At the HSE12s level, Sn-site Nb (Nb_Sn) in Pt₂Se₈SnV (P2/m) (1 in 4) (remark: doubtful: the cells may differ in a second way, such as a distortion that only some of them made, so their differences needn't come from the stated change) shows a total spin magnetic moment of the cell of 7.495 μ_B and a highest spin magnetic moment among all atomic sites of 1.913 μ_B.
According to HISS, the (100) surface of BaCrS2 (P4/nmm) (6.8 Å film) (remark: doubtful: it includes the strain energy of another functional's geometry) has a γ_surf of 0.62 J m⁻².
At the MS1 level, a neutral vanadium-on-Nb antisite in Mo₂NbV (Fm3̄m) (32-atom cell) shows a DOS within ~0.4 eV of E_F of 0.729 states/eV per atom.
At the r²SCAN level, B-site C (CB) in BPt₃ (P6₃22) (1 in 6) shows a DOS within ~0.4 eV of E_F of 0.402 states/eV per atom.
According to r²SCAN, a (110)-oriented CHfN₃Zr₃ surface (P4mm) (9.1 Å film) has a DOS within ~0.2 eV of E_F of 0.269 states/eV per atom.
At the r²SCAN level, a (110)-oriented AlNbTiW surface (F4̄3m) (11.2 Å film) shows a calculated energy band gap of 0.00 eV.
At the r²SCAN level, Ca-site Bi (BiCa) in orthorhombic calcium titanium trioxide (12.5% Bi) (remark: doubtful: the moment doesn't fit the electron count, so bands are partly filled on this k-mesh) shows a total spin magnetic moment of the cell of 0.569 μ_B and a highest spin magnetic moment among all atomic sites of 0.070 μ_B.
At the r²SCAN level, Zr-site Li (LiZr) in rock salt zirconium(III) nitride (Fm3̄m) (3.7% Li) shows an a-axis length of 4.578 Å, an average bond length at the dopant site (6 nearest neighbors) of 2.313 Å and a volumetric strain based on volume per atom of -0.526 %.
At the HSE06 level, Cu-site Na (NaCu) in 2H-copper(I) aluminate (P6₃/mmc) (12.5% Na) shows an a-axis length of 2.863 Å, a cell length c of 11.38 Å, an average bond length at the dopant site (2 nearest neighbors) of 2.020 Å and a volumetric strain based on volume per atom of 1.348 %.
According to r²SCAN, AlMn₂Mo (P4/mmm) (remark: doubtful) has a magnetization M of 1.34 μ_B/atom.
According to PBEsol, Pd-site Fe (FePd) (13-fold site) in Pd₆Sn₂Te (P6̄2m) (1 in 18) has a DOS within ~0.4 eV of E_F of 0.399 states/eV per atom, a spin polarization around the Fermi energy of -13.13 %, a total spin magnetic moment of the cell of 1.654 μ_B and a highest spin magnetic moment among all atomic sites of 2.258 μ_B.
According to r²SCAN, Ag₂GaMg₂Y₂ (Cm) has a transverse wave speed c_T in a polycrystalline solid of 2.242 km s⁻¹ and a Debye temperature Θ_D from the average sound velocity of 266.9 K.
At the SevenNet-0 (machine-learned potential) level, Cd₃Mn₃Sc₂Zn (Cm) shows a highest zone-center phonon frequency of the computed cell of 207.1 1/cm and a mixing enthalpy with respect to Fmmm Sc₂Mn₃Zn₄ and Fmmm Sc₂Mn₃Cd₄ of 9.102 meV per atom.
At the PBEsol level, Fe-site Mo (MoFe) in alpha′-CoFe (1 in 16) shows a DOS within ~0.4 eV of E_F of 0.952 states/eV per atom, a spin polarization around the Fermi energy of -53.92 %, a total spin magnetic moment of the cell of 68.69 μ_B and a highest spin magnetic moment among all atomic sites of 2.773 μ_B.
According to vdW-DF3-opt2, a neutral As vacancy defect (VAs) (site 4 of 5) in Al₂As₅B₄P (Cm) (36-atom cell) has a calculated HOMO-LUMO energy gap ΔE_HL of 0.000 eV.
According to PBEsol, AgHfZr (P4/nmm) has a single-crystal elastic constant C33 of 147.4 GPa, a single-crystal elastic constant C44 of 64.53 GPa, a Poisson's ratio (Voigt–Reuss–Hill average) of 0.324, a polycrystalline longitudinal sound velocity of 4.011 km s⁻¹, a transverse wave speed c_T in a polycrystalline solid of 2.046 km s⁻¹ and a Debye temperature Θ_D from the average sound velocity of 251.1 K.
According to SevenNet-0 (machine-learned potential), CoFePt (Imm2) has a bulk modulus B of 171 GPa.
At the SevenNet-l3i5 (machine-learned potential) level, Br₅CeCs₂I (Cm) shows a highest zone-center phonon frequency of the computed cell of 174.1 1/cm and a mixing enthalpy with respect to P3̄m1 Cs₂CeBr₆ and P3̄m1 Cs₂CeI₆ of 5.299 meV per atom.
At the EAM (force field) level, a (100)-oriented AlAu₈Pd₂ surface (C2/m) (13.8 Å film) shows a γ_surf of 1.37 J m⁻².
At the r2SCAN+rVV10 level, Co₃Ir₃Mo₂ (P6̄m2) shows a DOS within ~0.4 eV of E_F of 0.600 states/eV per atom, a spin polarization around the Fermi energy of -7.97 % and a highest spin magnetic moment among all atomic sites of 1.453 μ_B.
At the HSE12s level, a neutral Cr-on-Ti antisite in HfTiCr4 (F-43m) (24-atom cell) shows a DOS within ~0.4 eV of E_F of 0.444 states/eV per atom.
According to HSE06, Ge-site Al (AlGe) (site 7 of 7) in ordered Ge₀.₈₇₅Si₀.₁₂₅ (Pm) (1 in 28) has a ΔE_sub of 0.47 eV.
According to LAK, Ba₃N₃Ta (Cmcm) has a m_e* of 0.45 m_0.
According to rigid-ion Morse (force field), ZrGeSi2O8 (Pm) has a V/N of 9.7 Å3/atom.
According to HSE06, a slab cut parallel to the (112̄0) plane of PtB (platinum monoboride) (about 9 Å thick, with Ni for the outermost Pt) has a DOS within ~0.2 eV of E_F of 0.126 states/eV per atom.
According to PBEsol, a neutral As vacancy defect (VAs) in AsSc₃Te₃ (P2₁/m) (28-atom cell) has a DOS within ~0.4 eV of E_F of 0.336 states/eV per atom.
At the HISS level, ordered In₀.₅Ga₀.₅P (Cm) (remark: doubtful: the result may owe much to the strain of another method's geometry) shows a calculated energy band gap of 2.26 eV. As measured, In0.5Ga0.5P (alloy, F-43m) has a band gap of 1.9 eV (295 K).
At the r²SCAN level, Ni₂SrZn₃ (P6/mmm) shows a DOS within ~0.4 eV of E_F of 0.481 states/eV per atom.
According to MS-PBEl, CaNi₂O₅ (Pmmn) has a DOS within ~0.4 eV of E_F of 0.175 states/eV per atom, a spin polarization around the Fermi energy of 54.83 % and a highest spin magnetic moment among all atomic sites of 0.821 μ_B.
According to PBEsol, ordered Sc₂AgIn₀.₅Al₀.₅ (R3̄m) has a min. optical phonon freq. at Γ (imag. as negative) of 51.27 1/cm.
According to SevenNet-0 (machine-learned potential), Y-site Lu (LuY) (next to 3 Bi, 2 Ga and 10 Y) in Bi₃Ga₃Y₁₀ (P6̄2m) (1 in 20) has a ΔE_sub of 0.22 eV.
At the LDA level, BiIn₂Ni₆Sb (P6̄m2) shows a DOS within ~0.4 eV of E_F of 0.634 states/eV per atom.